cubic perovskite SnPbO3, external pressure of 2.5 GPa
functional: MS2
volume: 13.2 Å³/atom
lab value: SnPbO3 (Fd-3m) at ambient pressure: volume = 15.39 Å³/atom (diffraction)

Ni12LiAl3 (P4/mmm)
functional: PET-OMat-S (machine-learned potential)
lowest optical phonon at the zone centre (negative if imaginary): 87.15 cm⁻¹

MoWTe4, free-standing 2D crystal
functional: r2SCAN meta-GGA
electron affinity: 3.78 eV

TaLuO4 (P-4m2, tetragonal)
functional: DFT (PBEsol)
volume: 10.9 Å³/atom
lab value: TaLuO4 (P2/c): volume = 11.92 Å³/atom (diffraction)

Si7Ge (P-43m, cubic)
functional: PET-MAD-S 1.6 (machine-learned potential)
volume: 20.5 Å³/atom

SnGeSe4 (P-3m1, trigonal), +1% (0001) biaxial strain
functional: r2SCAN+D3(BJ)
calculated band gap: 0.23 eV

ZnHgCl4, free-standing 2D crystal, uniaxial ΔL/L_0 = +0.75% along the in-plane direction orthogonal to a shortest lattice vector
functional: HSE06@PBE
calculated smallest direct gap: 3.806 eV

PbAu2PSb (Amm2, orthorhombic), +4.5% (001) biaxial strain
functional: SevenNet-l3i5 (machine-learned potential)
energy relative to the unstrained cell: 3.881 meV/atom
mean in-plane stress, positive in tension: 0.464 GPa